Calculations on Ce2SiBr2 (R-3m) with DFT-HSE06 yield a calculated least direct gap of 0.71 eV.
With DFT-HSE06, we obtain for trigonal GdAuTe2 (#156) a calculated least direct gap of 0.98 eV.
Calculations on ilmenite-type ZnGeO3 with r²SCANh yield a calculated least direct gap of 4.45 eV, a calculated band gap with spin-orbit coupling of 4.27 eV, a density of 6.33 g/cm³ and an energy above competing phases of 17 meV/atom.
With DFT-HSE06, we obtain for orthorhombic In2GeSe4 (#23) a calculated least direct gap of 1.90 eV and a calculated band gap with spin-orbit coupling of 1.50 eV.
Calculations on tetragonal Ag2CuTaTe4 (#111) with DFT-HSE06 yield a calculated least direct gap of 2.26 eV and a calculated band gap with spin-orbit coupling of 1.72 eV.
Calculations on monoclinic tridymite (SiO2) (#9) with DFT-HSE06 yield a calculated least direct gap of 7.52 eV. Measurements on SiO2 (P42/mnm) find an optical gap of 8.75 eV (single crystal, 290 K, optical absorption threshold).
Calculations on monoclinic HgH10C6O2 (#14) with DFT-HSE06 yield a calculated least direct gap of 4.32 eV and a calculated band gap with spin-orbit coupling of 4.31 eV.
Calculations on orthorhombic LaOS (#64) with r²SCAN+rVV10 yield a calculated least direct gap of 2.35 eV.
With DFT-r2SCAN, we obtain for monoclinic BaEuF5 (#15) a calculated least direct gap of 1.03 eV.
With DFT-HSE06, we obtain for tetragonal MgC2 (#136) a calculated least direct gap of 4.01 eV, a density of 2.10 g/cm³ and an energy above competing phases of 408 meV/atom. In experiments on it, the density is 2.1 g/cm³ (tetragonal).
Calculations on monoclinic Ag3BiSe4 (#13) with DFT-HSE06 yield a calculated least direct gap of 0.71 eV and a calculated band gap with spin-orbit coupling of 0.00 eV.
Calculations on Cu2CdSnTe2Se2 (C2) with DFT-HSE06 yield a calculated least direct gap of 0.69 eV and a calculated band gap with spin-orbit coupling of 0.55 eV.
Calculations on double perovskite Ca2ScNbO6 with DFT-HSE06 yield a calculated least direct gap of 4.91 eV.
With DFT-r2SCAN, we obtain for orthorhombic K2PtAs2 (#63) a calculated least direct gap of 0.45 eV.
Calculations on hexagonal SrAgP (#194) with DFT-HSE06 yield a calculated least direct gap of 0.90 eV and a calculated band gap with spin-orbit coupling of 0.89 eV.
Calculations on monoclinic Ag2CdSiTe3S (#8) with DFT-HSE06 yield a calculated least direct gap of 1.27 eV and a calculated band gap with spin-orbit coupling of 1.14 eV.
With DFT-HSE06, we obtain for monoclinic CuIn5Te8 (#5) a calculated least direct gap of 0.99 eV, a calculated band gap with spin-orbit coupling of 0.79 eV, a density of 5.63 g/cm³ and an energy above competing phases of -5 meV/atom. In experiments on CuIn5Te8 (alloy, I-42m), the band gap is 0.94 eV (UV-vis absorption).
Calculations on tetragonal TlHoTe4 (#125) with DFT-HSE06 (remark: 4f levels left out) yield a calculated least direct gap of 1.59 eV and a calculated band gap with spin-orbit coupling of 0.41 eV.
Calculations on cubic GdF3 (#225) with DFT-HSE06 yield a calculated least direct gap of 8.06 eV and a calculated band gap with spin-orbit coupling of 7.70 eV. Experimentally, GdF3 (Pnma) has a band gap of 11.0 eV (film).
Calculations on orthorhombic In2W3O12 (#60) with DFT-PBEsol yield a calculated least direct gap of 4.48 eV.
With DFT-HSE06, we obtain for rhombohedral Li2MoO4 (#148) a calculated least direct gap of 6.00 eV and a calculated band gap with spin-orbit coupling of 5.95 eV.
Calculations on rhombohedral LiAsO3 (#161) with DFT-r2SCAN yield a calculated least direct gap of 2.34 eV.
With DFT-HSE06, we obtain for tetragonal Ag2HgGeSe4 (#121) a calculated least direct gap of 0.49 eV.
With DFT-r2SCAN, we obtain for Zn2VN3 (Cmc21) a calculated least direct gap of 1.63 eV. Experimentally, Zn2VN3 (alloy, P63mc) has a band gap of 2.15 eV (film, optical transmittance edge).